1. RhCoP (space group P4/nmm), (100) surface, 19.2 Å film: r²SCAN surface energy 2.2 J/m2
2. (10-10) rhombohedral Ba2IrNiZn6 surface (space group R-3m), film thickness 7.6 Å: HSE06 density of states within about 0.2 eV of the Fermi level 0.359 states/eV per atom
3. tetragonal LiSr2AgO4 (space group P4/mmm), point defect V_Ag^{0}, 32 atoms per supercell: PBE0 (remark: doubtful) theoretical widest gap near the Fermi level 1.789 eV
4. monoclinic Ba2SrAl2As4 (space group C2/m): PBEsol bulk modulus 42 GPa
5. tetragonal CsK4CuO2Se (space group P4/mmm): HSE06+SOC theoretical widest gap near the Fermi level 2.563 eV, theoretical gap between filled and empty levels 2.563 eV
6. (0001) trigonal YF3 surface (space group P-3c1), film thickness 3.5 Å: AM05 theoretical smallest direct gap 6.656 eV
7. Ru4CuAl5 (space group P4/mmm), (110) surface, 8.5 Å film: HSE06 density of states within about 0.2 eV of the Fermi level 0.411 states/eV per atom
8. Cr3C2 (space group R-3c), Fe substituting for Cr, 1 in 24: r²SCAN (remark: doubtful) density of states within about 0.4 eV of the Fermi level 0.657 states/eV per atom, spin polarisation near the Fermi level -4.07 %, net spin moment of the cell 3.42 μB, largest spin moment on one atom 2.397 μB
9. scheelite-type BaMoO4 (space group I4_1/a), point defect Rh_Mo, on 1 of 4 sublattice sites: HISS (remark: doubtful) theoretical widest gap near the Fermi level 2.336 eV [measured: BaMoO4 (I41/a): optical gap 4.43 eV (at an unstated temperature, by optical absorption, on a single crystal)]
10. monoclinic Pb4Se3 (space group C2/m): HSE06 density of states within about 0.4 eV of the Fermi level 0.328 states/eV per atom
11. SrRh2Sn2 (space group Cmme), Sb substituting for Sn (5-fold site), 1 in 12: N12 (remark: doubtful: it includes the strain energy of another functional's geometry) substitution energy -0.3 eV
12. (11-20) rhombohedral SrIn2P2 surface (space group R-3m), film thickness 6.1 Å: PBEsol (remark: doubtful) work function 3.7 eV
13. orthorhombic InAlS2 (space group Pnma), point defect V_Al^{0}, 32 atoms per supercell: r2SCAN+rVV10 mean outward shift of the defect site's first shell of neighbours 0.009 Å, largest shift of a host atom 1.559 Å
14. trigonal Ba3NbFe2O9 (space group P-3m1): r²SCAN (remark: doubtful: the average over energy may be far from the value at the Fermi level itself, and can even change the other way) density of states within about 0.4 eV of the Fermi level 0.145 states/eV per atom, spin polarisation near the Fermi level 46.82 %
15. (001) monoclinic HfPd2Au6 surface (space group C2/m), film thickness 12.3 Å: PBEsol surface energy 1.3 J/m2
16. Ti10Sn7 (space group P-31m), (10-11) surface, 8.7 Å film: HISS theoretical band gap 0.0 eV
17. tetragonal MnFe3Co2SnSi (space group P-4m2): PBEsol lattice constant a 4.008 Å, lattice constant c 5.803 Å, density 8.679 g/cm³, mean distance to the nearest neighbour 2.440 Å, mean distance from Mn to its 8 nearest neighbours 2.407 Å, mean distance from Fe to its 8 nearest neighbours 2.499 Å
18. CaIr2Zn4 (space group I4/mmm), (101) surface, 12.3 Å film: r2SCAN+SOC (remark: doubtful: it includes the strain energy of another functional's geometry) surface energy 1.5 J/m2
19. InSb-IV (space group Cmcm), vanadium replacing indium (site 2 of 2), on 1 of 12 sublattice sites: LDA (remark: doubtful: it includes the strain energy of another functional's geometry) substitution energy 1.4 eV
20. Li2SnF6 (space group P42/mnm), neutral F vacancy (site 1 of 2), 36-atom cell: BLYP net spin moment of the cell 1 μB, largest spin moment on one atom 0.479 μB
21. (100) tetragonal TaCo3 surface (space group I4/mmm), film thickness 7.2 Å: PBEsol surface energy 3.2 J/m2
22. (10-10) trigonal Zr3RuZn2 surface (space group P-3m1), film thickness 15.9 Å: r²SCAN mean distance to the nearest neighbour 2.786 Å, distance between the film's outermost nuclei 15.04 Å, shortest distance between two atoms 2.700 Å
23. monoclinic Ba2VO4 (space group P2_1/c), point defect Se_O (site 3 of 4), on 1 of 16 sublattice sites: r²SCAN lattice constant a 6.088 Å, lattice constant b 7.998 Å, lattice constant c 11.98 Å, mean distance from the doped site to its nearest neighbour 2.317 Å, change in volume per atom 5.542 %
24. orthorhombic Zr3Ti2C4N (space group Imm2): PET-OMat-S (machine-learned potential) shear modulus (Hill average) 154.7 GPa, Young's modulus (Hill average) 376.9 GPa, highest zone-centre vibration of the computed cell 664.0 cm⁻¹, energy of mixing from Ti5C4N and Zr5C4N in the Immm structure 69.62 meV/atom, Poisson's ratio (Hill average) 0.218, longitudinal speed of sound in a polycrystal 8.421 km/s
25. beta-Ti3Au (space group Pm-3n): LDA density of states within about 0.4 eV of the Fermi level 1.102 states/eV per atom
26. cubic LiTaCoAl (space group F-43m): PET-OMat-S+D3(BJ) (machine-learned potential) volume 13 Å³/atom
27. tetragonal La2AuGe (space group P4/mmm), point defect In_Au, on 1 of 8 sublattice sites: SevenNet-l3i5 (machine-learned potential) substitution energy 0.7 eV
28. (11-20) trigonal InAlAsSb surface (space group P3m1), film thickness 10.8 Å: r²SCAN electron affinity 3.9 eV
29. cubic Sc4C3 (space group I-43d), point defect Ag_Sc, on 1 of 16 sublattice sites: PBEsol substitution energy 3.7 eV
30. triclinic NbGa5Se9 (space group P1), long dopant–dopant distance: HSE06 lattice constant a 8.893 Å, lattice constant b 8.872 Å, lattice constant c 11.06 Å, shortest distance between the two Nb atoms 6.712 Å
31. A15 Nb3Si (space group Pm-3n), point defect Mg_Nb, on 1 of 24 sublattice sites: r2SCAN+rVV10 density of states within about 0.4 eV of the Fermi level 0.852 states/eV per atom
32. monoclinic MgCdTe2 (space group Cm): PET-OMAD-S+D3(BJ) (machine-learned potential) formation energy -0.5 eV/atom